(110)-oriented zinc blende cadmium(II) sulfide surface (F-43m), 6.2 Å thick film | DFT (LDA) | electron affinity χ 4.47 eV [experimental value: CdS (P63mc): electron affinity = 4.5 eV]
(010)-oriented orthorhombic Ga$_{2}$AlN$_{3}$ surface (Immm), 8.3 Å thick film | PBE0@PBE | electron affinity χ 2.83 eV
(100)-oriented tetragonal Li$_{2}$MgZrO$_{4}$ surface (I-4m2), 8.4 Å thick film | DFT-r2SCAN | electron affinity χ 1.17 eV
tetragonal Li$_{3}$PS$_{4}$ (lithium orthothiophosphate) (I-42m), (100) facet, 8.3 Å thick film | PW91 | electron affinity χ 3.41 eV
(010)-oriented marcasite-type iron diphosphide surface (Pnnm), 16.9 Å thick film | r²SCAN+rVV10 (remark: doubtful) | electron affinity χ 5.26 eV
(11-20)-oriented trigonal InBNSb surface (P3m1), 7.2 Å thick film | DFT-r2SCAN | electron affinity χ 4.20 eV
(110)-oriented chalcopyrite copper indium ditelluride surface, 8.9 Å thick film | DFT-r2SCAN | electron affinity χ 3.97 eV
SnO (Pmn21), sheet, 2 layers | PBE+D3(BJ) | electron affinity χ 3.12 eV [experimental value: SnO (P4/nmm): electron affinity = 3.8 eV (printed film about 4 nm thick, UPS)]
(11-20)-oriented trigonal ordered Mg$_{0.5}$Zn$_{0.5}$S$_{0.75}$Se$_{0.25}$ surface (P3m1), 7.9 Å thick film | DFT-PBEsol | electron affinity χ 3.44 eV
SnBiSbTe4 (R3m), sheet, 2 layers | rev-vdW-DF2 (remark: doubtful) | electron affinity χ 4.63 eV
(001)-oriented tetragonal gamma-lithium metaaluminate surface, 9.4 Å thick film | HSE06@PBE | electron affinity χ 2.13 eV
(11-20)-oriented rhombohedral CaZnO$_{2}$ surface (R-3m), 8.0 Å thick film | DFT-PBEsol | electron affinity χ 2.66 eV
hexagonal WSeTe (P6$_{3}$mc), atomically thin sheet, 2L | DFT-r2SCAN (remark: doubtful) | electron affinity χ 4.60 eV
GaAlN2, (11-20) film, about 8 Å thick | HSE06@PBE | electron affinity χ 3.29 eV
(001)-oriented diamond cubic elemental silicon surface (Fd-3m), slab thickness 8.2 Å, H-passivated | DFT-PBEsol | electron affinity χ 3.75 eV
(100)-oriented orthorhombic Ga$_{2}$AlAs$_{3}$ surface (Imm2), 10.1 Å thick film | HSE06@PBE | electron affinity χ 4.02 eV
α-alane (aluminium hydride), (11-20) facet, 6.7 Å thick film | r²SCAN+D3(BJ) | electron affinity χ 4.04 eV
(10-10)-oriented trigonal Ti$_{2}$InN$_{3}$ surface (P-3m1), 5.3 Å thick film | DFT-PBEsol | electron affinity χ 4.69 eV
orthorhombic NaTaO$_{3}$ (sodium tantalum oxide) (Cmcm), (100) facet, 10.8 Å thick film | DFT-PBEsol | electron affinity χ 3.57 eV
(11-20)-oriented trigonal ordered MgS$_{0.5}$Te$_{0.5}$ surface (P3m1), 10.7 Å thick film | DFT-PBEsol | electron affinity χ 3.29 eV
monoclinic ordered Hf$_{0.75}$Zr$_{0.25}$S$_{2}$ (P2/m), atomically thin sheet, 1L | rev-vdW-DF2 | electron affinity χ 5.40 eV
(010)-oriented monoclinic BiSbSTe$_{2}$ surface (Cm), 8.4 Å thick film | DFT-PBEsol | electron affinity χ 4.16 eV
hexagonal BN (boron nitride) (P-6m2), atomically thin sheet, 2L | HSE06@PBE (remark: doubtful) | electron affinity χ 0.96 eV [experimental value: BN (cubic, F-43m): electron affinity = -0.3 eV]
monoclinic ordered W$_{0.5}$Mo$_{0.5}$S$_{0.5}$Te$_{1.5}$ (Cm), atomically thin sheet, 2L | PBE+D3(BJ) (remark: doubtful) | electron affinity χ 4.33 eV
trigonal ordered Hf$_{0.25}$Zr$_{0.75}$Se$_{2}$ (P-3m1), atomically thin sheet, 3L | PBE+D3(BJ) | electron affinity χ 5.24 eV
Sc2O3 (R3m), (11-20) surface, 10.2 Å film | DFT-HSE06 | electron affinity χ 1.30 eV
anatase HfO2 (I41/amd), (001) surface, 7.8 Å film | DFT-PBE | electron affinity χ 2.15 eV [experimental value: HfO2 (phase not stated): electron affinity = 2.7 eV]
(010)-oriented orthorhombic ordered ZnS$_{0.2}$Se$_{0.6}$Te$_{0.2}$ surface (Imm2), 4.0 Å thick film | DFT-PBEsol | electron affinity χ 3.36 eV
(11-20)-oriented rhombohedral CuCrAsBr surface (R3m), 5.6 Å thick film | DFT-PBE | electron affinity χ 3.66 eV
ZrNCl (zirconium chloronitride), atomically thin sheet | revTPSS | electron affinity χ 4.68 eV
(010)-oriented orthorhombic ordered Cd$_{0.5}$Zn$_{0.5}$F$_{2}$ surface (Cmmm), 14.0 Å thick film | RPBE | electron affinity χ 5.00 eV
(001)-oriented rock salt rubidium chloride surface, 19.6 Å thick film | LAK | electron affinity χ 1.04 eV [experimental value: RbCl (Fm-3m): electron affinity = 0.5 eV (film, photoelectric yield with synchrotron radiation)]